ScVSi in P4/nmm, (001) surface by r²SCAN => work function 2.79 eV
PrCo4B in P6/mmm by r²SCAN => volume 13.0 Å³ per atom [experiment: volume = 13.02 Å³/atom (diffraction)]
MgFe7Sc15InS32 in R3m by r²SCAN => volume 20.9 Å³ per atom
IrPd2Al2Sb in P4/nmm by GGA-PBEsol => energy of formation -0.70 eV per atom
LiMg2Al2VO8 in Imm2 by r2SCAN+U => bulk modulus 99 GPa
UNTe in P4/nmm by r²SCAN => volume 23.6 Å³ per atom
ScHf7TiN11 in Cm by r²SCAN => volume 11.7 Å³ per atom
CaLaBiO2F4 in I4mm, (101) surface by r²SCAN => surface energy 0.65 J/m²
Y3Ni11 in Fm-3m by r²SCAN => energy of formation -0.22 eV per atom
FeAl3Si2 in Pbcn by r²SCAN => shear modulus 90 GPa, Young's modulus 217 GPa
RbNaDy2O4 in P6_3mc by r²SCAN => shear modulus 40 GPa, Young's modulus 103 GPa
Tl3In3SiS8 in Cc by r2SCAN+rVV10 => density 5.02 g/cm³, energy above competing phases 48 meV/atom, cohesive energy 3.65 eV/atom
CrSi2-type WAl2 in P6222 by HSE => density 8.67 g/cm³, energy above competing phases 190 meV/atom
Ac2CuO4 in I4/mmm by r²SCAN => mean surface energy of the equilibrium shape 0.79 J/m², flatness of the equilibrium shape 1.26, elongation of the equilibrium shape 1, sphericity of the equilibrium shape 0.88, formation energy of a 5 nm particle -2.688 eV per atom
KNbN2 in C2/c by r2SCAN+rVV10 => net moment 0.00 μB per atom
2H-MoS2 by DD-r2SCANH with spin-orbit coupling => excess of the least direct gap over the band gap by DD-r2SCANH 0.63 eV
GdMgZn2N16H32Cl8 in P2/m by r2SCAN+rVV10 => density 2.41 g/cm³, energy above competing phases 179 meV/atom, cohesive energy 3.40 eV/atom
RePt2 in P-3m1, (0001) surface by r2SCAN+rVV10 => surface energy 2.06 J/m²
ZrTiFeNiSb2 in R3m by HSE => computed least direct gap 1.57 eV, computed band gap with spin-orbit coupling 1.44 eV
Lu16NiTi15O56 in R-3m by r²SCAN => net moment 0.00 μB per atom
Rh3PdIn4 in I4/mmm by r2SCAN+rVV10 => bulk modulus 170 GPa
ReSi3P3 in R3m by r²SCAN => net moment 0.00 μB per atom
KW2O4F5 in I-42m by HSE06+D3 => net moment 0.00 μB per atom
GaAs in P31m, (10-10) surface by r2SCAN+rVV10 => surface energy 0.76 J/m² [experiment: GaAs (F-43m): surface energy = 0.76 J/m² (single crystal, (110) face, double cantilever beam)]
Sb18IF53 in P1, (001) surface by r2SCAN+rVV10 => surface energy 0.25 J/m²
CuSbAs2 in I-42d by HSE06+D3 => computed least direct gap 0.06 eV, density 6.02 g/cm³, energy above competing phases 145 meV/atom
orthorhombic perovskite LaInO3, (121) surface by r²SCAN => surface energy 1.16 J/m²
VSb2 in I4/mcm by r²SCAN => volume 21.4 Å³ per atom [experiment: volume = 20.18 Å³/atom (293 K, diffraction)]
Sc2HfTaOs4 in R-3m, (12-38) surface by r²SCAN => surface energy 3.04 J/m²
(COTe)(CO2)7 in R3, (10-17) surface by r²SCAN => surface energy 0.03 J/m²
La12W4O25Cl10 in P1 by r2SCAN+rVV10 => energy of formation -3.27 eV per atom
Sc4Ir3Tl2 in Cmmm by r²SCAN => computed band gap 0.00 eV